DFT results

Formula & Space group & Case & Method & Remark & Calculated band gap [eV] & expt. \\
\hline
AuSnBi & F-43m & - & hybrid DFT (HSE06) & - & 0.00 & - \\
PtPd5Cu6 & Cmmm & (0 1 0) slab, 18.9 Å film & DFT (PBEsol) & - & 0.00 & - \\
LaPdGe2 & Cmcm & (0 0 1) slab, 6.6 Å film & r2SCAN+D3(BJ) & - & 0.00 & - \\
Hf6C3N2O & C2/m & (1 0 0) slab, 6.8 Å film & hybrid DFT (HSE06) & - & 0.00 & - \\
vanadium monoxide & P4/nmm & (1 0 0) slab, 7.0 Å film & DFT (LDA) & - & 0.00 & - \\
Cr2PdTe6 & P-31m & two-dimensional structure, 1 layer & hybrid DFT (HSE06) & - & 0.00 & - \\
MnSnS3 & P21/m & - & hybrid DFT (HSE06) & - & 0.00 & - \\
LaV6Sn6 & P6/mmm & (10-11) slab, 12.7 Å film & hybrid DFT (HSE06) & - & 0.00 & - \\
MgHf2Ni2 & P4/mbm & (100) surface, 3.6 Å film & vdW-DF-cx & - & 0.00 & - \\
Y2FeC2 & C2/m & (0 0 1) slab, 11.3 Å film & hybrid DFT (HSE06) & - & 0.00 & - \\
SrMgSi & Pnma & (1 0 0) slab, 11.6 Å film & DFT (LDA) & - & 0.00 & - \\
HfTiS2Se2 & P2/m & two-dimensional structure, 1 layer & rev-vdW-DF2 & - & 0.00 & - \\
InGa4AsSb4 & Imm2 & - & DFT (r2SCAN) & - & 0.33 & - \\
Ag2PdO2 & C2/m & (1 1 0) slab, 5.6 Å film & DFT (PBEsol) & doubtful: the gap is so narrow that the bands may be crossed or inverted & 0.13 & - \\
HfPd2P2 & P-3m1 & (11-20) slab, 3.9 Å film & DFT (r2SCAN) & - & 0.00 & - \\
AuInTe2 & I-42m & - & DD-RSH-CAM & - & 1.94 & - \\
SrAg2Te2 & C2/c & (0 0 1) slab, 10.1 Å film & HISS & - & 2.64 & - \\
ZrCoGe & P4/nmm & (1 0 0) slab, 3.8 Å film & DFT (PBEsol) & - & 0.00 & - \\
BaSr2O3 & Immm & - & HISS & - & 4.58 & - \\
PdAu8 & - & (110) film, about 12 Å thick ({100} on the underlying cubic axes), with Pt for the outermost Au & DFT (PBEsol) & - & 0.00 & - \\
NbRhPtCu & I-4m2 & (100) surface, 3.9 Å film & DFT (r2SCAN) & - & 0.00 & - \\
gamma′-GaSe & R-3m & sheet, 3 layers & rev-vdW-DF2 & - & 0.99 & GaSe (single tetralayer (Se-Ga-Ga-Se), P-6m2): optical gap 3.3 eV (monolayer, cathodoluminescence) \\
Mg3Pt2PdGa3 & P-62m & (10-10) slab, 6.0 Å film & HSEsol & - & 0.00 & - \\
ScAgSn & P63mc & - & DFT (LDA) & - & 0.00 & - \\